Computed values

When a neutral Fe-on-Bi antisite in rhombohedral BiFeO3 (R3c) (30-atom cell) is calculated with DFT-LDA, the net spin magnetisation per cell is 5 μB and the largest local magnetic moment (spin contribution) is 4.036 μB.

When the (11-20) surface of GaAlNP (P3m1) (8.7 Å film) is calculated with r2SCAN meta-GGA, the electron affinity χ is 4.03 eV.

We ran HSE06@PBE on a sheet of Zr3Se2S4 (P-1, triclinic) (1 layer) and found that its calculated E_gap is 1.92 eV.

When NbRu2Al (P4/mmm, tetragonal) is calculated with DFT-LDA, the density of states within about 0.4 eV of the Fermi energy is 0.321 states/eV per atom.

When a sheet of WSSe (R3m, rhombohedral) (1 layer) is calculated with DFT-LDA (remark: doubtful), the ionisation energy is 5.43 eV.

We ran RPBE on a (110)-oriented surface of Ta2O5 (Cmmm, orthorhombic) (11.0 Å film) and found that its electron affinity χ is 4.11 eV. Measurements on Ta2O5 (phase not stated) find an electron affinity of 3.2 eV.

When a sheet of α-PtO2 (P-3m1, trigonal) (1 layer) is calculated with HSE06@PBE, the ionisation energy is 8.11 eV.

We ran DFT (PBEsol) on Mn2CrO4 (C2/c, monoclinic) and found that its largest local magnetic moment (spin contribution) is 4.102 μB.

We ran SevenNet-0+D3(BJ) (machine-learned potential) on Br substituting for S (site 2 of 4) in W3MoS8 (Pmm2) (1 in 16) and found that its ΔE_sub is 0.70 eV.

When a (11-20)-oriented surface of Mg2SSe (P3m1, trigonal) (6.2 Å film) is calculated with DFT (PBEsol), the calculated lowest direct band-gap energy E_dir is 2.926 eV.

We ran DFT (PBEsol) on a (110) film of NiAl (about 8 Å thick, with Cu for the outermost Al) and found that its work function Φ is 4.85 eV.

When C_N (site 1 of 6) in InGaAl4N6 (Cm, monoclinic) (1 in 24) is calculated with r²SCAN+rVV10, the ΔE_sub is 4.79 eV.

We ran DFT-LDA on SnGeSi6O16 (C2/m) and found that its mean atomic volume is 8.4 Å^3/atom.

We ran DFT (PBE) on Ti2PdAu (Pmm2) and found that its density of states within about 0.4 eV of the Fermi energy is 1.154 states/eV per atom.

When v_Ge⁰ (site 1 of 2) in Ge5SiN8 (I-4, tetragonal) (28-atom cell, from the pure elements) is calculated with DFT (PBE), the E_form is 7.58 eV.

We ran HSE06 hybrid DFT on the (11-20) surface of Al3PAs2 (P3m1) (4.0 Å film) and found that its electron affinity χ is 3.46 eV.

We ran PET-OMat-S (machine-learned potential) on a neutral Cd vacancy (site 1 of 2) in Cd2Zn2S3Se (P3m1) (32-atom cell, from the pure elements) and found that its E_form is 3.50 eV.

When a (001)-oriented surface of FeAsS (P21/c, monoclinic) (7.9 Å film) is calculated with DFT (PBEsol) (remark: doubtful), the γ_surf is 1.34 J/m².

When Cd3Zn2S5 (Cm, monoclinic) is calculated with DFT (PBE), the E_f is -0.71 eV atom⁻¹.

When BaZnO2 (P3121, trigonal) is calculated with DFT (PBEsol), the mean atomic volume is 16.6 Å^3/atom. As measured, BaZnO2 (P3121) has a volume of 16.84 Å³/atom (diffraction).

When a (100)-oriented surface of KLaHf2O6 (I-42m, tetragonal) (8.5 Å film) is calculated with DFT (PBE), the ionisation energy is 5.61 eV.

When a (100)-oriented surface of ZrO2 (P42/nmc, tetragonal) (3.6 Å film) is calculated with RPBE (remark: doubtful: it includes the strain energy of another functional's geometry), the γ_surf is 0.68 J/m². Experimentally, ZrO2 (tetragonal, P42/nmc) has a mean surface energy of 0.9 J/m² (powder, nanostructure, surface enthalpy, nanocrystalline, area from XRD crystallite size, oxide melt solution calorimetry).

We ran rSCAN on La3Pt2 (R-3) and found that its density of states within about 0.4 eV of the Fermi energy is 0.918 states/eV per atom.

We ran DFT (PBE) on Ge4Si (P-1, triclinic) and found that its a is 4.033 Å, its length of lattice vector b is 4.033 Å and its c-axis length is 16.60 Å.

We ran SCAN on Al6P2As3Sb (Cm, monoclinic) (remark: doubtful: it includes the strain energy of another functional's geometry) and found that its E_f is -0.56 eV atom⁻¹.

When W_Mo in MoSe2 (P63/mmc, hexagonal) (under -3% of biaxial strain in the (0001) plane, 1 in 8) is calculated with HSEsol, the calculated max. energy gap near EF is 1.355 eV and the calculated E_LUMO − E_HOMO is 1.355 eV. In the lab, undoped MoSe2 (2H, P63/mmc) shows a band gap of 1.1 eV (indirect, bulk).

When v_Li⁰ (site 2 of 2) in Na3Li3CdBr8 (C2/m, monoclinic) (30-atom cell) is calculated with PBEsol+D3(BJ), the net spin magnetisation per cell is 0.999 μB and the largest local magnetic moment (spin contribution) is 0.118 μB.

When ZrTiSi2 (Pm, monoclinic) is calculated with DFT (PBEsol), the a is 5.137 Å, the length of lattice vector b is 3.702 Å, the c-axis length is 13.43 Å and the β angle of the conventional unit cell is 90.65 deg.

We ran DFT (PBE) on a sheet of CdFeCl4 (C2/m, monoclinic) (1 layer) and found that its density of states within about 0.2 eV of the Fermi energy is 0.639 states/eV per atom, its near-EF spin polarization is -100 % and its largest local magnetic moment (spin contribution) is 3.419 μB.

We ran SevenNet-0 (machine-learned potential) on Na3PN2O6 (Imm2, orthorhombic) and found that its E_f is -1.18 eV atom⁻¹.

When Al4SbAs3 (P-43m, cubic) is calculated with WC, the calculated E_gap is 0.65 eV.

We ran r2SCAN meta-GGA on MgZn2O3 (P3m1, trigonal) and found that its mean atomic volume is 11.8 Å^3/atom.